First-principles data

Calculations on Cl9K3Sb2 (P321) (-1.5% isotropic strain within the (0001) plane) with r²SCAN yield a lattice parameter along the a axis of 7.407 Å, a cell parameter along the c axis of 9.311 Å, a density ρ of 2.551 g/cm^3, a mean nearest-neighbor separation of 2.723 Å, a shortest center-to-vertex distance in the K coordination polyhedron of 3.078 Å and a maximum first-shell K–neighbour separation r_max of 3.492 Å.
Calculations on KCr4Ni3O12 (Im-3) with PBE+U yield an average volume per atom of 10.1 A^3/atom.
Calculations on CoFe4Pt5 (P4/mmm) (uniaxial [100] strain of -1.5%) with PBEsol yield a computed E_gap of 0.00 eV.
With HSE06, we obtain for Ca2FeH6 (Fm-3m) (at the lattice parameters of Ca2OsH6) a computed E_gap of 3.81 eV.
With PBEsol, we obtain for GeWO5 (Amm2) an average volume per atom of 12.4 A^3/atom.
With PBE, we obtain for trigonal Cr2K3NaO8 (remark: doubtful: it includes the strain energy of another functional's geometry) a formation energy from the elements of -2.00 eV atom⁻¹.
Calculations on alpha-quartz O2Si with PBE (remark: doubtful) yield a hole conductivity effective mass (directional harmonic mean) of 3.356 m_e.
With PBEsol0, we obtain for AlInN4Sc2 (Cm) (pressure: 5 GPa) a computed E_gap of 3.12 eV.
Calculations on S3TeTi2 (P3m1) with r²SCAN yield a D(E) averaged from about 0.2 eV below to about 0.2 eV above E_F of 0.550 states/eV per atom.
With GW (G₀W₀@PBE), we obtain for AlN a computed E_gap of 5.87 eV. In the lab, AlN (P63mc) shows a band gap of 6.2 eV (wurtzite, 298 K).
With PET-OMat-S (machine-learned potential), we obtain for hcp Rh a minimum optical phonon frequency ω_min at the Γ point (imaginary modes negative) of 133.5 cm⁻¹.
Calculations on AlInN2 (P3m1) (pressure: 15 GPa) with PBEsol yield a computed E_gap of 1.13 eV. Measurements on Al0.5In0.5N (alloy, wurtzite, P63mc) find an optical gap of 2.56 eV (film, sputtered on sapphire, degenerate n-type 10^20-10^21 cm-3, Burstein-Moss shifted).
With rigid-ion Morse (force field), we obtain for MgNi3O4 (R-3m) (-2.4% isotropic strain within the (11-20) plane) a strain energy of 13.12 meV per atom and a direction-averaged in-plane stress σ_ip (positive for tension) of -9.765 GPa.
With r²SCAN, we obtain for Cu2Sc (I4/mmm) (pressure: 5 GPa) a D(E) averaged from about 0.2 eV below to about 0.2 eV above E_F of 0.341 states/eV per atom and an average Fermi velocity of 5.469 10⁵ m/s.
Calculations on CaPbTi2O6 (Pmm2) with PBE+U (remark: doubtful: it relaxed to a cell whose proportions differ from the given one's by over 8%) yield a conduction-band effective mass of 0.79 m_e.
With PBEsol+D3(BJ)-ATM, we obtain for In2PSb (P-4m2) (remark: without LO-TO splitting) a top zone-centre optical mode of 290 cm⁻¹.
With PBEsol, we obtain for hexagonal perovskite Cl3NiRb (-1% isotropic strain within the (0001) plane) an average volume per atom of 23.4 A^3/atom. Measurements on unstrained Cl3NiRb (P63/mmc) find a volume of 24.74 Å³/atom (diffraction).
Calculations on NbO5W (Pm) (pressure: 12 GPa) with PBE yield a D(E) averaged from about 0.2 eV below to about 0.2 eV above E_F of 0.300 states/eV per atom.
Calculations on a two-dimensional (2D) nanosheet of SSeSn (in-plane ε_xx = ε_yy = +1.6%) with PBE+rVV10L (remark: doubtful) yield an E_vac − E_CBM of 5.51 eV.
With non-SCC DFTB (tight binding), we obtain for 33R-CSi an average volume per atom of 10.5 A^3/atom. In experiments on CSi (P3m1), the volume is 10.33 Å³/atom (diffraction).
Calculations on MoNbO5 (Amm2) with HSE06 yield a net magnetization of 0.10 μB per atom.
With EAM (force field), we obtain for Mo a G_Hill of 123.7 GPa, a polycrystalline Young's modulus (Hill) of 320.5 GPa, a single-crystal elastic constant C11 of 449.4 GPa, a single-crystal elastic constant C12 of 167.1 GPa, a single-crystal elastic constant C44 of 113.2 GPa and a Poisson's ratio ν_H in the Hill approximation of 0.295. As measured, Mo (Im-3m) has a shear modulus of 120 GPa (polycrystal, arc-cast), a Young's modulus of 317 GPa (polycrystal, as-rolled), a C11 of 463 GPa (bcc), a C12 of 176 GPa (bcc), a C44 of 108 GPa (single crystal) and a Poisson's ratio of 0.32 (isotropic).
With LDA, we obtain for Cs2FCl (P4/mbm) an average volume per atom of 28.4 A^3/atom.
With PET-OMAD-S (machine-learned potential), we obtain for O4SiZr (C2) an average volume per atom of 23.3 A^3/atom. Experiment gives O4SiZr (I41/amd) a volume of 10.93 Å³/atom (diffraction).
With r²SCAN, we obtain for TiSi3O8 (P2/m) (remark: doubtful) a conduction-band effective mass of 1.20 m_e.
With SevenNet-l3i5 (machine-learned potential), we obtain for Ca2F2O (Cmmm) a minimum optical phonon frequency ω_min at the Γ point (imaginary modes negative) of -75.08 cm⁻¹.
Calculations on β-Ga2O3 (C2/m) (+1% biaxial strain in the (100) plane) with PET-OMAD-S (machine-learned potential) yield a strain energy of 1.477 meV per atom and a direction-averaged in-plane stress σ_ip (positive for tension) of 2.218 GPa.
With RPBE, we obtain for Al4CoRhRu2 (P4/mmm) (remark: doubtful: it includes the strain energy of another functional's geometry) a formation energy from the elements of -0.75 eV atom⁻¹.
Calculations on BaSSb2Ti2 (P4/mmm) with PBEsol yield an average volume per atom of 23.7 A^3/atom.
With PBE, we obtain for AsLi5 (R32) a minimum optical phonon frequency ω_min at the Γ point (imaginary modes negative) of 130.7 cm⁻¹.
Calculations on Ga5S2Te3 (I4/mmm) (pressure: 4 GPa) with PBE+D3(BJ) yield a D(E) averaged from about 0.2 eV below to about 0.2 eV above E_F of 0.333 states/eV per atom.
With HSEsol, we obtain for F4LiSc (R-3m) (strained +1.5% in shear between [0001] and [1-100]) a computed E_gap of 8.28 eV.